DFT results

DD-RSH-CAM, with the vacuum from r2SCAN+rVV10 predicts that a rhombohedral AlAsO4(01-12) slab (space group R32, no. 155) has a DD-RSH-CAM ionization potential of 12.82 eV and an E_vac − E_CBM (DD-RSH-CAM) of 4.08 eV. r2SCAN+rVV10 predicts that an orthorhombic CaIrTh(010) slab (space group Cmcm, no. 63) has a work function Φ of 2.79 eV. Our DFT code (r2SCAN) predicts that 4H-SiC, doped with 10^20.25 cm⁻³ Al, grown at 2200 °C with anion share 1 and 10^−3 bar of hydrogen, annealed at 1250 °C (remark: hydrogen from H2 or its compound with the anion, whichever gives it the lower chemical potential) has a log10 of the free hole concentration p in cm⁻³ of 19.90, an acceptor level above the valence band maximum of 0.160 eV and a supersaturation of the dopant of -0.422 eV. Our DFT code (LDA) gives the silicon (111) surface strained by −3% with iodine on two-thirds of its sites and hydrogen on the rest (remark: counted from the hydrogen-terminated face) an induced surface stress of -0.661 N/m. r2SCAN+rVV10 predicts that monoclinic Cs2O4Zn3 (space group C2/c, no. 15) has a crystallographic density Dx of 5.93 g cm⁻³, a ΔE vs. competing phases of -13 meV/atom and a cohesion energy of 3.58 eV per atom. DFT-r2SCAN gives CsNaTiO3 (space group Cmcm) an E_form of -2.64 eV per atom. DFT-r2SCAN predicts that C16 NiZr2 (space group I4/mcm, no. 140) has an atomic volume of 18.3 Å^3/atom. In the lab, it shows a volume of 18.47 Å³/atom (diffraction). r2SCAN+rVV10 gives monoclinic NaTaTe2 (space group Cm, no. 8) a net spin moment of 0.00 μB per atom. r2SCAN+rVV10 predicts that the (0001) surface of Ba2CeAs2H2 (space group R-3m) has an ionization potential (IP) of 3.64 eV. DFT-r2SCAN gives interstitial H in Na16W5Mo3O32 (space group P-43m) a binding energy of an extra hydrogen atom to the host lattice of -1.43 eV, a relaxation volume of one H interstitial of 4.9 Å^3 and a ΔM_tot of the cell on adding one H atom of 1 Bohr magnetons. r2SCAN+rVV10 predicts that Ni3ZnC (space group Pm-3m) has a computed band gap of 0.00 eV. DFT-r2SCAN predicts that rhombohedral B2NaO6Sb (space group R-3, no. 148) has a net spin moment of 0.00 μB per atom. DFT-r2SCAN gives orthorhombic B2Ir2Y (space group Fddd, no. 70) a computed band gap of 0.00 eV. Our DFT code (r2SCAN) predicts that GaP with a GaAs content of 30% and beryllium doping of 10^16.6 cm⁻³, for a growth temperature of 750 °C and an anion share of 0.4 has a log10 of the free hole concentration p in cm⁻³ of 16.59, an acceptor level above the valence band maximum of 0.0335 eV and a supersaturation of the dopant of -1.24 eV. DFT-r2SCAN gives tetragonal Ge2LaPd2 (space group I4/mmm, no. 139) a computed band gap of 0.00 eV. When Ge2LaPd2 (I4/mmm) is measured, the band gap is 0 eV (a metal, no gap). DFT-PBEsol gives a 0.7-micrometre layer of Ga2AsP containing 5 × 10¹⁵ dopant atoms per cubic centimetre a formation energy with respect to the binary compounds of 8.4 meV/atom. a learned potential, on a structure that the potential relaxed and DFT didn't gives triclinic Al5GeLi13O16 (space group P1, no. 1) an equilibrium volume V0 from ML force field relaxation only (no DFT relaxation) of 9.60 Å^3/atom, a MLIP formation energy (MLIP-relaxed structure, no DFT relaxation) of -2.696 eV per atom and a ΔE_MLIP vs. competing phases (MLIP-relaxed, not DFT-relaxed) of 38 meV/atom. DFT-r2SCAN gives rutile F2Mg (space group P4_2/mnm, no. 136) an E_form of -3.83 eV per atom. Experiment gives F2Mg (P42/mnm) a formation enthalpy of -1124 kJ/mol (298 K, experimental value from the JANAF tables). HSE06+D3 predicts that monoclinic F2OTa (space group C2/m, no. 12) has an atomic volume of 13.0 Å^3/atom. DFT-r2SCAN predicts that cubic Li2MoO4 (space group Fd-3m, no. 227) has a crystallographic density Dx of 3.88 g cm⁻³, a ΔE vs. competing phases of 15 meV/atom and a cohesion energy of 5.19 eV per atom. Experimentally, Li2MoO4 (R-3) has a density of 3.03 g/cm³ (single crystal). DFT-r2SCAN gives rhombohedral O6SbSr2Ta (space group R3, no. 146) an E_form of -2.74 eV per atom. an optimally tuned hybrid (PBE-based, with a spin-orbit correction) gives cubic Ir2Se4Zn (space group Fd-3m, no. 227) a computed Eg^dir − Eg (optimally tuned hybrid) of 0.02 eV. DFT-r2SCAN predicts that tetragonal Co2NiTa (space group P4/mmm, no. 123) has an atomic volume of 11.8 Å^3/atom. DFT-r2SCAN predicts that tetragonal Ca5Pt3 (space group I4/mcm, no. 140) has an E_form of -0.87 eV per atom. DD-r2SCANH with spin-orbit coupling predicts that vacancy-ordered double perovskite Cl6Cs2Te has a computed band gap of 4.26 eV. In the lab, it shows an optical gap of 2.51 eV (powder, optical absorption edge). DFT-PBEsol gives hexagonal LaSnZn (space group P6_3/mmc, no. 194) an E_form of -0.64 eV per atom. VASP (HSE06 single points, Freysoldt) predicts that Ge–VO pair (threefold O site) in ZrO2 at Δμ(O) = −3 eV has a vertical excitation energy of the first trapped electron to the conduction band edge of 3.67 eV and an E_bind of 0.486 eV. DFT-HSE06 gives Cs2PdCl4 (space group I4/mmm) a computed minimum direct band gap of 3.39 eV. DFT-PBEsol gives cubic GeO6Sr2Ti (space group Fm-3m, no. 225) a crystallographic density Dx of 5.73 g cm⁻³. VASP (HSE06 single points, Freysoldt) predicts that a 4-fold vacancy next to a single Sn atom in polar HfO2 (Δμ(O) = −2 eV) (remark: Fermi level 2 eV below the conduction edge) has a ΔEf of 3.27 eV. r2SCAN+rVV10 predicts that the (100) surface of defect chalcopyrite HgAl2Se4 (space group I-4) has an ionization potential (semilocal DFT) of 6.82 eV and a CBM depth below vacuum (semi-local functional) of 4.91 eV. DD-RSH-CAM with spin-orbit coupling predicts that cubic Cu3TaTe4 (space group P-43m, no. 215) has a computed lowest direct band-to-band transition energy minus band gap in DD-RSH-CAM of 0.68 eV.